| formula | space group | system | theory | result | observed |
|---|---|---|---|---|---|
| SnGe4Se3Te2 | I4mm | - | r2SCAN meta-GGA | length of lattice vector a 4.150 Å; cell parameter along the c axis 30.08 Å; volumetric mass density 5.779 g/cm3; average nearest-neighbor distance 2.681 Å | - |
| Pb5S2SeTe2 | I4mm | - | r2SCAN meta-GGA | length of lattice vector a 4.422 Å; cell parameter along the c axis 32.05 Å; volumetric mass density 7.601 g/cm3; average nearest-neighbor distance 2.932 Å; shortest Te–neighbor distance in the first coordination shell 3.077 Å; maximum first-shell bond length around tellurium 3.573 Å | - |
| InZrN2 | P4/mmm | - | r2SCAN meta-GGA | length of lattice vector a 3.273 Å; cell parameter along the c axis 4.731 Å; volumetric mass density 7.667 g/cm3; average nearest-neighbor distance 2.315 Å | - |
| IrCo2Cu2Al | Imm2 | - | DFT (PBEsol) | length of lattice vector a 4.135 Å; length of lattice vector b 4.924 Å; cell parameter along the c axis 7.174 Å; volumetric mass density 10.55 g/cm3; average nearest-neighbor distance 2.403 Å; shortest Al–neighbor distance in the first coordination shell 2.411 Å | - |
| HgPbSSe | R-3m | - | r2SCAN meta-GGA | length of lattice vector a 4.152 Å; cell parameter along the c axis 40.20 Å; volumetric mass density 8.611 g/cm3; average nearest-neighbor distance 2.895 Å | - |
| AlGa₂BN₄ | Pm | - | r2SCAN meta-GGA | length of lattice vector a 4.879 Å; length of lattice vector b 3.025 Å; cell parameter along the c axis 5.265 Å; volumetric mass density 4.985 g/cm3; average nearest-neighbor distance 1.744 Å; interaxial angle β in the conventional cell 90.64 deg | - |
| MgCo2BiO6 | R3 | at 16 GPa | r2SCAN meta-GGA | length of lattice vector a 5.098 Å; cell parameter along the c axis 12.46 Å; volumetric mass density 7.946 g/cm3; average nearest-neighbor distance 1.908 Å; shortest Bi–neighbor distance in the first coordination shell 2.157 Å; maximum first-shell bond length around bismuth 2.333 Å | - |
| tetragonal gadolinium orthoniobate | - | (001)-plane biaxial strain: +1.2% | DFT (PBEsol) | length of lattice vector a 5.283 Å; cell parameter along the c axis 10.93 Å; volumetric mass density 6.840 g/cm3; average nearest-neighbor distance 1.960 Å; shortest Nb–neighbor distance in the first coordination shell 1.876 Å; maximum first-shell bond length around niobium 1.876 Å | - |
| Al₈Cu₃Ru | C222 | (010)-plane biaxial strain: +1.2% | r2SCAN meta-GGA | length of lattice vector a 4.960 Å; length of lattice vector b 8.332 Å; cell parameter along the c axis 8.645 Å; volumetric mass density 4.718 g/cm3; average nearest-neighbor distance 2.525 Å; shortest Cu–neighbor distance in the first coordination shell 2.480 Å | - |
| TiTaRe2Mo2 | Imm2 | at 5 GPa | r2SCAN meta-GGA | length of lattice vector a 5.127 Å; length of lattice vector b 5.212 Å; cell parameter along the c axis 7.294 Å; volumetric mass density 13.51 g/cm3; average nearest-neighbor distance 2.717 Å; shortest Mo–neighbor distance in the first coordination shell 2.564 Å | - |
| La2Pd2Au3 | C2/m | - | r2SCAN meta-GGA | length of lattice vector a 10.07 Å; length of lattice vector b 4.399 Å; cell parameter along the c axis 7.279 Å; volumetric mass density 11.83 g/cm3; average nearest-neighbor distance 2.866 Å; interaxial angle β in the conventional cell 109.7 deg | - |
| NbTaI₆Br₂ | C2 | ε_[010] = +0.75%, uniaxial | HSE06+D3 | length of lattice vector a 13.40 Å; length of lattice vector b 7.578 Å; cell parameter along the c axis 9.446 Å; volumetric mass density 5.471 g/cm3; average nearest-neighbor distance 2.673 Å; shortest I–neighbor distance in the first coordination shell 2.677 Å | - |
| Cd2TaN3 | C2/m | +2.4% uniaxial strain along [100] | HSE06 hybrid DFT | length of lattice vector a 5.757 Å; length of lattice vector b 9.665 Å; cell parameter along the c axis 5.837 Å; volumetric mass density 9.812 g/cm3; average nearest-neighbor distance 2.172 Å; shortest N–neighbor distance in the first coordination shell 2.071 Å | - |
| C₁₆H₆F₄N₂O₂ | P2₁/c | - | r²SCAN+D3(BJ) | length of lattice vector a 12.72 Å; length of lattice vector b 4.603 Å; cell parameter along the c axis 11.38 Å; volumetric mass density 1.849 g/cm3; average nearest-neighbor distance 1.221 Å; interaxial angle β in the conventional cell 115.8 deg | a = 12.708, b = 4.634, c = 11.596 Å (single crystal, 100 K, synchrotron single-crystal X-ray diffraction, on the paper's own axes) |
| PbSiGe₂ | Pmm2 | (001)-plane biaxial strain: +1.5% | r2SCAN meta-GGA | length of lattice vector a 4.233 Å; length of lattice vector b 4.236 Å; cell parameter along the c axis 11.88 Å; volumetric mass density 5.935 g/cm3; average nearest-neighbor distance 2.533 Å; shortest Si–neighbor distance in the first coordination shell 2.477 Å | - |
| CdAuKS₂ | P2/c | - | HSE06 hybrid DFT | length of lattice vector a 6.982 Å; length of lattice vector b 5.585 Å; cell parameter along the c axis 7.158 Å; volumetric mass density 5.062 g/cm3; average nearest-neighbor distance 2.553 Å; interaxial angle β in the conventional cell 104.1 deg | - |
| IrAgCuBr₆ | R3 | (0001)-plane biaxial strain: +2.4% | r²SCAN+D3(BJ) | length of lattice vector a 6.776 Å; cell parameter along the c axis 17.46 Å; volumetric mass density 6.050 g/cm3; average nearest-neighbor distance 2.549 Å; shortest Cu–neighbor distance in the first coordination shell 2.642 Å; maximum first-shell bond length around copper 2.676 Å | - |
| Zn₂PbSrO₂S₂ | P3m1 | - | r²SCAN+rVV10 | length of lattice vector a 3.857 Å; cell parameter along the c axis 11.85 Å; volumetric mass density 5.675 g/cm3; average nearest-neighbor distance 2.148 Å; shortest O–neighbor distance in the first coordination shell 1.903 Å; maximum first-shell bond length around oxygen 1.921 Å | - |
| C₁₇H₁₅NO₄ | P1 | under 6 GPa pressure | HSE06+D3 | length of lattice vector a 5.700 Å; length of lattice vector b 7.120 Å; cell parameter along the c axis 7.303 Å; volumetric mass density 1.755 g/cm3; average nearest-neighbor distance 1.117 Å; shortest O–neighbor distance in the first coordination shell 0.973 Å | C17H15NO4 (P1): a = 6.472, b = 7.728, c = 7.996 Å (single crystal, 293.15 K, single-crystal X-ray diffraction, on the paper's own axes) |
| Cu4HfZrSe6 | Pm | -1.6% uniaxial strain along [010] | r²SCAN+D3(BJ) | length of lattice vector a 7.001 Å; length of lattice vector b 3.696 Å; cell parameter along the c axis 9.981 Å; volumetric mass density 6.525 g/cm3; average nearest-neighbor distance 2.461 Å; shortest Se–neighbor distance in the first coordination shell 2.440 Å | - |
| Ga5Al3As8 | R3m | - | r2SCAN meta-GGA | length of lattice vector a 4.011 Å; cell parameter along the c axis 78.55 Å; volumetric mass density 4.684 g/cm3; average nearest-neighbor distance 2.454 Å; shortest As–neighbor distance in the first coordination shell 2.451 Å; maximum first-shell bond length around arsenic 2.460 Å | - |
| CuH | P63mc | +2.4% biaxial strain in the (0001) plane | DFT (PBEsol) | length of lattice vector a 2.897 Å; cell parameter along the c axis 4.365 Å; volumetric mass density 6.756 g/cm3; average nearest-neighbor distance 1.717 Å; shortest Cu–neighbor distance in the first coordination shell 1.717 Å; maximum first-shell bond length around copper 1.736 Å | unstrained CuH (wurtzite, P63mc): a = 2.89, c = 4.61 Å (X-ray and neutron diffraction), density = 6.39 g/cm³ |
| C₄Cl₄S₃ | P-1 | (001)-plane biaxial strain: -1.5% | HSE06+D3 | length of lattice vector a 7.756 Å; length of lattice vector b 7.944 Å; cell parameter along the c axis 8.796 Å; volumetric mass density 1.952 g/cm3; average nearest-neighbor distance 1.644 Å; shortest Cl–neighbor distance in the first coordination shell 1.681 Å | - |
| Zn₂Hg₂CdS₅ | R3m | - | r2SCAN meta-GGA | length of lattice vector a 4.005 Å; cell parameter along the c axis 50.07 Å; volumetric mass density 5.761 g/cm3; average nearest-neighbor distance 2.431 Å | - |
| Cd6S2SeTe3 | Cm | +1% biaxial strain in the (001) plane | r2SCAN meta-GGA | length of lattice vector a 14.83 Å; length of lattice vector b 4.486 Å; cell parameter along the c axis 12.27 Å; volumetric mass density 5.385 g/cm3; average nearest-neighbor distance 2.661 Å; shortest Te–neighbor distance in the first coordination shell 2.791 Å | - |
| B19 AuTi | Pmma | ε_[010] = -1.5%, uniaxial | r2SCAN meta-GGA | length of lattice vector a 4.617 Å; length of lattice vector b 2.939 Å; cell parameter along the c axis 4.959 Å; volumetric mass density 12.08 g/cm3; average nearest-neighbor distance 2.831 Å; shortest Au–neighbor distance in the first coordination shell 2.831 Å | AuTi (orthorhombic Pmma): a = 4.622, b = 2.914, c = 4.897 Å (5 K, neutron powder diffraction, on the paper's own axes) |
| Sm2MnTiO6 | P21/c | - | PBE+U | length of lattice vector a 5.466 Å; length of lattice vector b 5.782 Å; cell parameter along the c axis 9.574 Å; interaxial angle β in the conventional cell 124.5 deg | - |
| YGdP₂ | R-3m | (0001)-plane biaxial strain: -1.2% | DFT (PBEsol) | length of lattice vector a 3.932 Å; cell parameter along the c axis 19.69 Å; volumetric mass density 5.822 g/cm3; average nearest-neighbor distance 2.798 Å; shortest P–neighbor distance in the first coordination shell 2.796 Å; maximum first-shell bond length around phosphorus 2.806 Å | - |
| KLiZn3O4 | Cm | +1.5% biaxial strain in the (001) plane | r2SCAN meta-GGA | length of lattice vector a 11.70 Å; length of lattice vector b 3.371 Å; cell parameter along the c axis 8.083 Å; volumetric mass density 4.543 g/cm3; average nearest-neighbor distance 2.033 Å; shortest K–neighbor distance in the first coordination shell 2.812 Å | - |
| Al₂Co₄MoTa | P4/mmm | - | DFT (PBEsol) | length of lattice vector a 4.130 Å; cell parameter along the c axis 5.874 Å; volumetric mass density 9.392 g/cm3; average nearest-neighbor distance 2.528 Å; shortest Mo–neighbor distance in the first coordination shell 2.523 Å; maximum first-shell bond length around molybdenum 2.523 Å | - |
| Al₅Ni₄Ta | P4/mmm | (001)-plane biaxial strain: +1% | r2SCAN meta-GGA | length of lattice vector a 2.894 Å; cell parameter along the c axis 15.23 Å; volumetric mass density 7.170 g/cm3; average nearest-neighbor distance 2.516 Å; shortest Ni–neighbor distance in the first coordination shell 2.470 Å; maximum first-shell bond length around nickel 2.489 Å | - |
| CoVGe | Pnma | - | r2SCAN meta-GGA | length of lattice vector a 6.022 Å; length of lattice vector b 3.633 Å; cell parameter along the c axis 6.902 Å; volumetric mass density 8.029 g/cm3; average nearest-neighbor distance 2.375 Å; shortest Ge–neighbor distance in the first coordination shell 2.295 Å | - |